Calculated properties

Crystal & Space group & System & Method & Result & measured \\
\hline
CuO & P42/mmc & -1.5% strain applied along the [001] axis & PET-OMAD-S (machine-learned potential) & volume per atom 10.7 A^3/atom & unstrained CuO (C2/c): volume 9.85 Å³/atom (diffraction) \\
defect chalcopyrite Ga2S4Zn & I-4 & -1% strain applied along the [100] axis & DFT (PBEsol) & volume per atom 20.3 A^3/atom & - \\
Y2TaNbO8 & P2 & +3% uniaxial strain along [010] & DFT (PBE) & longest Nb bond length in the first coordination shell 1.994 Å; average Poisson strain -0.564 % & - \\
AlAsGaP & Pmc21 & 2 GPa & PBE+D3(BJ) & theoretical minimum vertical band gap 1.386 eV & - \\